First-principles data

HfZrSi2C4 (#156) was studied in PBEsol, where its average volume per atom equals 13 Å^3/atom.
Within PBEsol, La4Y2Sb3P (#38) is found to have an average volume per atom of 29 Å^3/atom.
Cd2Si2PAs3 (#5) was studied in rSCAN, where its average volume per atom equals 23 Å^3/atom.
LaAu4 (#139) was studied in r2SCAN, where its average volume per atom equals 22 Å^3/atom.
Within PBEsol, K2MnCl4Br2 (#139) is found to have an average volume per atom of 26 Å^3/atom.
Sm2Ti2O5S2 (#139) was studied in PBEsol, where its average volume per atom equals 15 Å^3/atom. In experiments on it, the volume is 15.22 Å³/atom (diffraction).
cabriite (Pd2CuSn) was studied in HSE06, where its average volume per atom equals 16 Å^3/atom.
KPbBr3 (#63) was studied in r²SCAN+D3(BJ), where its average volume per atom equals 34 Å^3/atom.
Within r²SCAN+SOC, Y2Pd5Ge2 (#123) is found to have an average volume per atom of 18 Å^3/atom.
Within r2SCAN, BaYAs (#139) is found to have an average volume per atom of 31 Å^3/atom.
Within MACE-MPA-0 (machine-learned potential), MgZnHg2STe3 (Pm) is found to have an average volume per atom of 32 Å^3/atom.
Within HISS, TaNiRh (#5) (remark: doubtful) is found to have an average volume per atom of 14 Å^3/atom.